Computed values

[GW (G0W0 from r2SCAN)] Li3HTeO4 (P21/m), neutral O vacancy (next to 1 H), 36-atom cell: theoretical widest gap in the density of states around EF = 6.017 eV, theoretical HOMO-LUMO energy gap ΔEHL = 6.017 eV
[hybrid DFT (HSE06)] InNbO4 (P2/c), point defect Al_{In}, 1 out of 4: theoretical widest gap in the density of states around EF = 4.828 eV, theoretical HOMO-LUMO energy gap ΔEHL = 4.828 eV
[HSE12s] PtGeTe (P213), point defect Vac_{Te} (q = 0), calculated in a cell of 24 atoms: theoretical widest gap in the density of states around EF = 0.345 eV, theoretical HOMO-LUMO energy gap ΔEHL = 0.345 eV
[DD-r2SCANH] ZrO2 (Pca21), Ag substituting for Zr, 1 in 8: theoretical widest gap in the density of states around EF = 2.920 eV, theoretical HOMO-LUMO energy gap ΔEHL = 2.859 eV, net spin magnetic moment per cell = 1 μB, largest atomic spin magnetic moment = 0.516 μB [measured: ZrO2 (phase not stated): band gap = 5.8 eV (gate oxide)]
[evGW0@r2SCAN] Tl3TaS4 (I-43m): theoretical widest gap in the density of states around EF = 3.585 eV, theoretical HOMO-LUMO energy gap ΔEHL = 3.585 eV [measured: optical gap = 2.6 eV (optical transmittance edge)]
[HSE06+D3(BJ)] HfSnS4 (P3m1), point defect Vac_{S} (q = 0) (site 4 of 8), calculated in a cell of 48 atoms: theoretical widest gap in the density of states around EF = 1.267 eV, theoretical HOMO-LUMO energy gap ΔEHL = 1.267 eV
[MVS] Li3NbO4 (Pmn21): theoretical widest gap in the density of states around EF = 6.158 eV, theoretical HOMO-LUMO energy gap ΔEHL = 6.158 eV
[DD-RSH-CAM] MoSSe (P3m1), point defect Cr_{Mo} (next to 3 S and 3 Se), 1 out of 12: theoretical widest gap in the density of states around EF = 0.859 eV, theoretical HOMO-LUMO energy gap ΔEHL = 0.859 eV [measured: MoSSe (Janus 1H monolayer, P3m1): optical gap = 1.75 eV (monolayer, 77 K, photoluminescence)]
[DD-r2SCANH] Sb2S3 (P21/c): theoretical widest gap in the density of states around EF = 2.464 eV, theoretical HOMO-LUMO energy gap ΔEHL = 2.464 eV [measured: Sb2S3 (orthorhombic, Pnma): band gap = 1.7 eV (300 K)]
[HISS] orthorhombic YTiO3 (remark: doubtful): theoretical widest gap in the density of states around EF = 3.497 eV [measured: band gap = 0.6 eV (single crystal, 4 K, absorption onset)]
[hybrid DFT (HSE06)] Mg2ScNbO6 (R3), point defect Ru_{Nb}, 1 out of 4: theoretical widest gap in the density of states around EF = 2.975 eV, theoretical HOMO-LUMO energy gap ΔEHL = 2.975 eV, net spin magnetic moment per cell = 3 μB, largest atomic spin magnetic moment = 1.871 μB
[hybrid DFT (HSE06)] ScIn2AlN4 (P2/m): theoretical widest gap in the density of states around EF = 2.075 eV, theoretical HOMO-LUMO energy gap ΔEHL = 2.075 eV
[vdW-DF-cx] TiC2O6 (P21/c): theoretical widest gap in the density of states around EF = 1.837 eV, theoretical HOMO-LUMO energy gap ΔEHL = 1.837 eV
[hybrid DFT (HSE06)] 3R β-CuCNS (R3m), B substituting for C, 1 in 13: theoretical widest gap in the density of states around EF = 2.830 eV, largest atomic spin magnetic moment = 0.238 μB [measured: undoped CuCNS (beta, hexagonal (rhombohedral), R3m): band gap = 3.6 eV (powder, UV-visible absorption)]
[hybrid DFT (HSE06)] stannite Cu2ZnGeSe4, point defect Hf_{Cu}, 1 out of 8 (remark: doubtful): theoretical widest gap in the density of states around EF = 0.271 eV [measured: undoped Cu2ZnGeSe4 (phase not stated): band gap = 1.6 eV (direct)]
[HSE06+D3(BJ)] AgGaP2Se6 (P-31c), Sn substituting for Ga, 1 in 4: theoretical widest gap in the density of states around EF = 0.664 eV, theoretical HOMO-LUMO energy gap ΔEHL = 0.000 eV [measured: undoped AgGaP2Se6 (β, trigonal): band gap = 1.91 eV]
[B3LYP] Li3RhH4 (Cmcm): theoretical widest gap in the density of states around EF = 1.599 eV, theoretical HOMO-LUMO energy gap ΔEHL = 1.599 eV
[DFT (PBEsol)] AgCu2PS4 (I-42m), point defect Mn_{Cu}, 1 out of 8: theoretical widest gap in the density of states around EF = 0.379 eV, theoretical HOMO-LUMO energy gap ΔEHL = 0.251 eV
[hybrid DFT (HSE06)] stannite-type Cu2ZnSnS4, point defect Ta_{Sn}, 1 out of 4 (remark: doubtful: the moment doesn't fit the electron count, so bands are partly filled on this k-mesh): theoretical widest gap in the density of states around EF = 0.611 eV, theoretical HOMO-LUMO energy gap ΔEHL = 0.000 eV, net spin magnetic moment per cell = 0.751 μB, largest atomic spin magnetic moment = 0.507 μB
[hybrid DFT (HSE06)] InGaAl2P4 (Pmm2), point defect Si_{Ga}, 1 out of 4: theoretical widest gap in the density of states around EF = 2.051 eV, theoretical HOMO-LUMO energy gap ΔEHL = 0.000 eV
[hybrid DFT (HSE06)] WMoSSe3 (P-6m2), point defect Cr_{Mo}, 1 out of 6: theoretical widest gap in the density of states around EF = 1.059 eV, theoretical HOMO-LUMO energy gap ΔEHL = 1.059 eV
[DD-r2SCANH] Ba2SiSe5 (Cm), neutral Si vacancy, 32-atom cell (remark: doubtful: the cell, or its vacuum, may be too small for this result): theoretical widest gap in the density of states around EF = 1.905 eV, theoretical HOMO-LUMO energy gap ΔEHL = 1.905 eV
[DFT-LDA] Cd4Hg3ZnS8 (Pm), point defect In_{Hg} (site 3 of 3), with 8.33% indium: theoretical widest gap in the density of states around EF = 0.267 eV, theoretical HOMO-LUMO energy gap ΔEHL = 0.000 eV
[DFT (r2SCAN)] B4N3P (Amm2), point defect C_{P}, 1 out of 8: theoretical widest gap in the density of states around EF = 0.694 eV, theoretical HOMO-LUMO energy gap ΔEHL = 0.000 eV
[evGW@r2SCAN] BiTeO3I (P21/c): theoretical widest gap in the density of states around EF = 4.511 eV, theoretical HOMO-LUMO energy gap ΔEHL = 4.511 eV
[r2SCAN+rVV10] KLaIn2Cl6 (R3), point defect Vac_{Cl} (q = 0) (site 1 of 2), calculated in a cell of 30 atoms: theoretical widest gap in the density of states around EF = 2.227 eV, theoretical HOMO-LUMO energy gap ΔEHL = 0.897 eV
[HISS] Na2CS3 (C2/c), point defect S_{C} (q = 0), calculated in a cell of 36 atoms: theoretical widest gap in the density of states around EF = 2.857 eV, theoretical HOMO-LUMO energy gap ΔEHL = 2.857 eV
[DFT (r2SCAN)] NaAg2AlF6 (R-3), point defect Pb_{Na}, 1 out of 4: theoretical widest gap in the density of states around EF = 2.910 eV, theoretical HOMO-LUMO energy gap ΔEHL = 0.000 eV
[hybrid DFT (HSE06)] Sn3GeS3Se5 (P3m1), point defect Cr_{Sn} (site 2 of 3), 1 out of 12: theoretical widest gap in the density of states around EF = 0.433 eV, theoretical HOMO-LUMO energy gap ΔEHL = 0.000 eV, net spin magnetic moment per cell = 2 μB, largest atomic spin magnetic moment = 3.091 μB
[HSE06+D3(BJ)] SnPt3S3Se5 (Pm), point defect Vac_{S} (q = 0) (next to 1 Pt and 2 Sn), calculated in a cell of 24 atoms: theoretical widest gap in the density of states around EF = 0.885 eV, theoretical HOMO-LUMO energy gap ΔEHL = 0.885 eV
[DFT (PBEsol)] In2Ga2Al3N7 (Cm), point defect Mg_{Al} (site 3 of 3), 1 out of 6 (remark: doubtful: the moment doesn't fit the electron count, so bands are partly filled on this k-mesh): theoretical widest gap in the density of states around EF = 1.435 eV, theoretical HOMO-LUMO energy gap ΔEHL = 0.000 eV
[DFT (r2SCAN)] MnPdO4 (P-1), point defect W_{Mn}, 1 out of 6 (remark: doubtful: the moment doesn't fit the electron count, so bands are partly filled on this k-mesh): theoretical widest gap in the density of states around EF = 0.263 eV, theoretical HOMO-LUMO energy gap ΔEHL = 0.000 eV